Computed values

Compound & Symmetry & System & Theory & Remark & Result & observed \\
\hline
InGa5P6 & P-4m2 & - & DFT (PBEsol) & without LO-TO splitting & highest optical phonon frequency at Γ 377 cm-1 & - \\
AlNiPt2 & P4/mmm & - & hybrid DFT (HSE06) & doubtful: the cell and its end members may not have kept one structure & E_mix (ref. NiPt and AlPt, both P4/mmm) -133.9 meV per atom & - \\
NaLaOsH6 & F-43m & - & hybrid DFT (HSE06) & - & softest optical mode frequency at q = 0 (negative if unstable) 136.2 cm-1 & - \\
PbMgSSe & R3m & - & DFT (PBEsol) & - & compression modulus 63 GPa & - \\
Ta3MoSi2 & Fmm2 & - & MACE-MPA-0 (machine-learned potential) & without LO-TO splitting & highest optical phonon frequency at Γ 331 cm-1 & - \\
CaZrGe2O7 & C2 & - & MACE-MPA-0 (machine-learned potential) & - & V/N 13.9 Å³/atom & - \\
Pb5Se4Te & R-3m & pressure: 4 GPa & hybrid DFT (HSE06) & - & V/N 28.3 Å³/atom & - \\
eta-AuSn4 & Ccce & - & SevenNet-l3i5 (machine-learned potential) & - & V/N 26.3 Å³/atom & AuSn4 (Aea2): volume 24.84 Å³/atom (diffraction) \\
Y2GeMoO8 & I-4 & - & DD-RSH-CAM & - & theoretical E_g 5.30 eV & - \\
Zn4GaSn & Pmmm & - & SG4 & - & density of states N(E) averaged over approximately E_F ± 0.2 eV 0.323 states/eV per atom & - \\
Cd7S2Se2Te3 & R3m & - & PET-OMat-S (machine-learned potential) & - & heat of formation -0.53 eV/atom & - \\
monoclinic BaBiO3 & C2/m & (001)-plane biaxial strain: +2% & SevenNet-l3i5 (machine-learned potential) & - & softest optical mode frequency at q = 0 (negative if unstable) 25.76 cm-1 & - \\
Y2N & R-3m & - & r²SCAN+SOC & - & density of states N(E) averaged over approximately E_F ± 0.2 eV 0.892 states/eV per atom & - \\
CsNaMg2Sb2 & P-3m1 & - & SevenNet-l3i5 (machine-learned potential) & - & single-crystal elastic constant C44 9.75 GPa; isotropic Poisson ratio (VRH) 0.290; longitudinal sound velocity v_l (polycrystalline) 2.689 km s⁻¹; isotropic aggregate V_S 1.463 km s⁻¹; θ_D from the mean sound velocity 152.0 K & - \\
La2Rh & R-3m & -2.4% biaxial strain in the (0001) plane & DFT (LDA) & doubtful: it relaxed to a cell whose proportions differ from the given one's by over 8% & V/N 28.2 Å³/atom & - \\
LiH3SO & C2/m & - & DFT (r2SCAN) & doubtful: it includes the strain energy of another functional's geometry & heat of formation -0.86 eV/atom & - \\
BaB2SiTe6 & P1 & - & PET-MAD-S 1.6 (machine-learned potential) & - & softest optical mode frequency at q = 0 (negative if unstable) 45.44 cm-1 & - \\
Cs2SrF4 & I4/mmm & +1% biaxial strain in the (001) plane, other dimensions held & r²SCAN+rVV10+SOC & - & theoretical E_g 6.36 eV & - \\
AlHfZn4 & P6/mmm & - & rev-vdW-DF2 & doubtful: it includes the strain energy of another functional's geometry & heat of formation -0.16 eV/atom & - \\
Sc3FeO & Pm-3m & - & DFT (PBEsol) & - & compression modulus 107 GPa & - \\
BiScS3 & P21/m & at the lattice parameters of BiInS3 & hybrid DFT (HSE06) & - & theoretical direct band gap 2.325 eV & - \\
Ba2PtH4 & I4/mmm & at the lattice parameters of Sr2PtH4 & hybrid DFT (HSE06) & - & theoretical direct band gap 2.614 eV & - \\
wolframite-type GaTaO4 & P2/c & +2.4% biaxial strain in the (001) plane & B3LYP & - & theoretical direct band gap 5.466 eV; E_strained − E_unstrained 12.45 meV per atom; average in-plane stress (σ_xx + σ_yy)/2 (tensile > 0) 7.162 GPa & - \\
Co3Ag2Ru3 & P3m1 & - & HSE12s & not the ground state & theoretical E_g 0.00 eV & - \\
MgCd3SeTe3 & Pm & - & DFT (r2SCAN) & - & effective mass of electrons 0.13 m₀ & - \\
CsKTe & F-43m & - & r²SCANh & - & theoretical E_g 2.73 eV & - \\
Rh3Cd2Sb & P-3m1 & - & hybrid DFT (HSE06) & - & theoretical E_g 0.00 eV & - \\
FePb2 & P42/mnm & - & DFT (PBEsol) & not the ground state & compression modulus 34 GPa & - \\
Ag2HgSnTe4 & I-42m & - & r²SCAN50 & - & theoretical direct band gap 2.510 eV & - \\
CsSbCl6 & R-3 & - & r²SCAN+D3(BJ)-ATM & without LO-TO splitting & highest optical phonon frequency at Γ 326 cm-1 & - \\
CsAlTe2 & C2/c & - & hybrid DFT (HSE06) & - & theoretical direct band gap 3.091 eV & - \\
LaTi2Ge4 & I4/mmm & - & DFT (r2SCAN) & - & basal-plane resistivity due to electron-phonon scattering at room temperature 49.59 μΩ cm; e-ph resistivity at room temperature (I ∥ c) 78.67 μΩ cm; electron-phonon coupling parameter 0.588; electron mean free path at room temperature 4.003 nm & - \\